{"compound": "Cr2MoAsO8", "space_group": "Immm", "method": "DFT (r2SCAN)", "V/N [Å3/atom]": 10.0}
{"compound": "calcium metavanadate", "space_group": "C2/m", "method": "DFT (r2SCAN)", "V/N [Å3/atom]": 12.3}
{"compound": "NaNbCl6", "space_group": "C2", "method": "r²SCAN+rVV10", "V/N [Å3/atom]": 26.8, "lab value": "NaNbCl6 (P21/c): volume = 26.04 Å³/atom (diffraction)"}
{"compound": "yttrium bismuth telluride YBiTe3", "space_group": "P2_1/m", "method": "r²SCAN+rVV10", "V/N [Å3/atom]": 35.1}